Calculated properties

LDA predicts that Ca<sub>3</sub>NF<sub>3</sub> (space group Pm-3m) (remark: without LO-TO splitting) has a highest phonon wavenumber at q = 0 (without LO–TO splitting) of 381 cm^-1.
r²SCAN gives SrMg2N2 (space group P-3m1) (remark: without LO-TO splitting) a highest phonon wavenumber at q = 0 (without LO–TO splitting) of 511 cm^-1.
GGA-PBEsol gives InAlB<sub>2</sub>P<sub>4</sub> (space group Pm) (remark: without LO-TO splitting) a highest phonon wavenumber at q = 0 (without LO–TO splitting) of 717 cm^-1.
GGA-PBEsol gives NaAg<sub>3</sub>HfS<sub>4</sub> (space group P-43m) (+1.12% shear strain between [001] and [110]) (remark: without LO-TO splitting) a highest phonon wavenumber at q = 0 (without LO–TO splitting) of 371 cm^-1.
r²SCAN predicts that AlNbO4 (space group F-43m) (on the lattice of GaNbO4) (remark: without LO-TO splitting) has a highest phonon wavenumber at q = 0 (without LO–TO splitting) of 961 cm^-1.
GGA-PBEsol gives In<sub>2</sub>Al<sub>2</sub>AsBi<sub>3</sub> (space group R3m) (remark: without LO-TO splitting) a highest phonon wavenumber at q = 0 (without LO–TO splitting) of 334 cm^-1.
r²SCAN+D3(BJ) gives SnS<sub>2</sub> (space group R-3m) (-1.6% biaxial strain in the (0001) plane) (remark: without LO-TO splitting) a highest phonon wavenumber at q = 0 (without LO–TO splitting) of 374 cm^-1. In experiments on unstrained SnS2 (P-3m1), the highest zone-centre phonon is 339 cm⁻¹ (single crystal, room-temperature far-infrared reflectivity).
AM05 predicts that Sr2SiO4 (space group I4/mmm) (remark: without LO-TO splitting) has a highest phonon wavenumber at q = 0 (without LO–TO splitting) of 606 cm^-1.
GGA-PBEsol gives Ti2ZnIn (space group P4/mmm) (remark: without LO-TO splitting) a highest phonon wavenumber at q = 0 (without LO–TO splitting) of 287 cm^-1.
GGA-PBEsol gives CsGaTe<sub>2</sub> (space group C2) (remark: without LO-TO splitting) a highest phonon wavenumber at q = 0 (without LO–TO splitting) of 238 cm^-1.
rVV10 predicts that MgFePt<sub>2</sub> (space group P4/mmm) (+1% biaxial strain in the (001) plane, other dimensions held) (remark: without LO-TO splitting) has a highest phonon wavenumber at q = 0 (without LO–TO splitting) of 280 cm^-1.
HSE gives TaSi<sub>2</sub>C<sub>3</sub> (space group P3m1) (+2% uniaxial strain along [0001], other dimensions held) (remark: without LO-TO splitting) a highest phonon wavenumber at q = 0 (without LO–TO splitting) of 782 cm^-1.
HSE gives YSbO<sub>4</sub> (space group I4<sub>1</sub>/a) (remark: without LO-TO splitting) a highest phonon wavenumber at q = 0 (without LO–TO splitting) of 752 cm^-1.
r²SCAN+D3(BJ) gives SnPtS<sub>2</sub>Te<sub>2</sub> (space group P3m1) (-1% biaxial strain in the (0001) plane) (remark: without LO-TO splitting) a highest phonon wavenumber at q = 0 (without LO–TO splitting) of 315 cm^-1.
HSE predicts that Ag<sub>2</sub>In<sub>2</sub>SeS<sub>3</sub> (space group C2) (+1.5% biaxial strain in the (001) plane) (remark: without LO-TO splitting) has a highest phonon wavenumber at q = 0 (without LO–TO splitting) of 317 cm^-1.
HISS predicts that WNiCu<sub>2</sub> (space group P4mm) (remark: without LO-TO splitting) has a highest phonon wavenumber at q = 0 (without LO–TO splitting) of 266 cm^-1.